First-principles data

According to WC, trigonal Ba3HfTi2O9 [P-3m1] has a theoretical E_gap of 2.15 eV.
At the PBE level, trigonal LuGaO3 [P3m1] shows a theoretical smallest direct gap of 1.168 eV.
According to r2SCAN, rhombohedral Li7TaO6 [R3] (+1% biaxial strain in the (0001) plane) (remark: doubtful) has a m_e* of 2.73 m_0.
According to r2SCAN, tetragonal LuCoGa5 [P4/mmm] (-2% uniaxial strain along [001]) has a DOS within ~0.2 eV of E_F of 0.257 states/eV per atom, a strain energy of 3.407 meV per atom and a uniaxial stress (+ tensile, − compressive) of -3.338 GPa.
At the PET-OMat-S (machine-learned potential) level, HfTi3O8 [C2/m] (+1.2% biaxial strain in the (001) plane) shows a strain energy of 3.041 meV per atom and a mean in-plane stress σ_∥ (positive = tensile) of 3.680 GPa.
According to LDA, orthorhombic Na2MgSe2 [Ibam] (+2.4% uniaxial strain along [001], other dimensions held) has a hole effective mass (harmonic mean over directions) of 0.526 m_0, a strain energy of 1.772 meV per atom and a uniaxial stress (+ tensile, − compressive) of 0.948 GPa.
At the PBE level, Cu2PbO2 [C2/c] (-1.5% biaxial strain in the (001) plane) shows a m_e* of 0.42 m_0.
According to GFN1-xTB (tight binding), monoclinic Ti2NbVN4 [C2/m] has a lowest optical phonon frequency at Γ (imaginary shown as negative) of -77.17 cm⁻¹.
According to PET-OMat-S (machine-learned potential), rhombohedral Zn2SnGeO6 [R3] has a cell volume per atom of 11.1 Å³ per atom.
At the GFN1-xTB (tight binding) level, a sheet of tungsten(IV) selenide (WSe2) (+1.5% uniaxial strain in its plane, at right angles to a shortest lattice vector) shows a theoretical E_gap of 0.00 eV.
According to PBE, calcite-type vanadium(III) borate [R-3c] (-1% biaxial strain in the (0001) plane) has a lattice strain perpendicular to the (0001) planes of 1.059 %.
At the PBEsol level, titanium mononitride (TiN) (+1% uniaxial strain along [001]) shows a DOS within ~0.2 eV of E_F of 0.407 states/eV per atom, a ⟨v_F⟩ of 7.251 10⁵ m/s, a strain energy of 1.545 meV per atom and a uniaxial stress (+ tensile, − compressive) of 5.585 GPa.
According to PBEsol, trigonal PbOsPAs [P3m1] has a cell volume per atom of 23.6 Å³ per atom.
According to PBE, Ge2HfTiO6 [Pmm2] has a theoretical E_gap of 1.64 eV.
According to SCAN, orthorhombic Ti2CN [Pmmn] (+1.6% uniaxial strain along [100]) has a DOS within ~0.2 eV of E_F of 0.268 states/eV per atom.
At the HSE06@PBE level, cubic perovskite KPbCl3 shows a theoretical smallest direct gap of 2.524 eV.
According to PBE+D3(BJ), Hf4Se3S5 [Cm] (Cm order with 58% unlike pairs) has a length of lattice vector a of 12.62 angstrom, a b of 7.291 angstrom, a c lattice constant of 5.902 angstrom, a mass per unit volume of 6.794 g/cm3, a mean nearest-neighbour (NN) spacing of 2.570 angstrom and a ∠(a, c) of the conventional cell of 90.62 degrees.
At the PBE level, a sheet of TaMoS2Se2 shows a work function φ of 5.59 eV.
At the WC level, B3 beryllium telluride shows a cell volume per atom of 22.2 Å³ per atom.
According to PBEsol, rhombohedral MgCrO2 [R-3m] (remark: not the ground state) has a magnetic moment per atom of 0.54 μB/atom.
At the PBE level, orthorhombic ordered Ta1.5Nb0.5Se5 [Pmm2] shows a theoretical E_gap of 0.00 eV.
At the PBE+U level, tetragonal NaMn4F13 [I-4] shows a length of lattice vector a of 9.495 angstrom and a c lattice constant of 4.777 angstrom.
At the r2SCAN level, RuPdNi2Ge4 [Pm] (+1% biaxial strain in the (001) plane) shows a d_max from Ge to its first coordination shell of 2.900 angstrom and a lattice strain perpendicular to the (001) planes of -1.013 %.
According to LDA, ε-gallium(II) selenide has a Hill shear modulus of 18.98 GPa, a polycrystalline Young's modulus (Hill) of 47.44 GPa, an elastic stiffness constant C11 of 102.5 GPa, an elastic stiffness constant C12 of 29.15 GPa and an elastic stiffness constant C13 of 12.16 GPa. Measurements on it find a C11 of 105 GPa (Brillouin scattering by Chiang et al.), a C12 of 32.5 GPa (Brillouin scattering by Chiang et al.) and a C13 of 12 GPa (295 K, ultrasound).
According to optB88-vdW, calcite-type gallium orthoborate (remark: doubtful: it includes the strain energy of another functional's geometry) has a formation energy from the elements of -2.38 eV per atom.
According to LDA, wurtzite-derived magnesium germanium nitride (-3% biaxial strain in the (001) plane, other dimensions held) has a theoretical smallest direct gap of 3.393 eV. Measurements on MgGeN2 (Pna21) find a band gap of 4.28 eV (film, optical transmittance).
At the r²SCAN+rVV10 level, ZrSnS4 [P3m1] shows a theoretical E_gap of 1.17 eV.
At the MACE-MPA-0 (machine-learned potential) level, orthorhombic NbSnS4 [Cmmm] shows a formation energy from the elements of -0.52 eV per atom.
At the r2SCAN level, MgZn2O3 [P3m1] shows a mass per unit volume of 4.745 g/cm3, a mean nearest-neighbour (NN) spacing of 1.969 angstrom, a length of lattice vector a of 3.228 angstrom, a c lattice constant of 7.876 angstrom and an average distance from the Mg site to its 4 nearest neighbors of 1.964 angstrom.
According to PBE, tetragonal lead zirconate titanate 50/50 (Pb2ZrTiO6) [P4mm] has a cell volume per atom of 14.4 Å³ per atom.
At the LDA level, cuprite-type argentous oxide shows a mass per unit volume of 7.673 g/cm3, a mean nearest-neighbour (NN) spacing of 2.012 angstrom, a length of lattice vector a of 4.646 angstrom and an average distance from the Ag site to its 2 nearest neighbors of 2.012 angstrom. Experimentally, Ag2O (Pn-3m) has a density of 7.22 g/cm³ (cubic, 298 K) and a = 4.72 Å (cuprite).
At the LDA level, TiWO5 [Amm2] shows a formation energy from the elements of -2.85 eV per atom.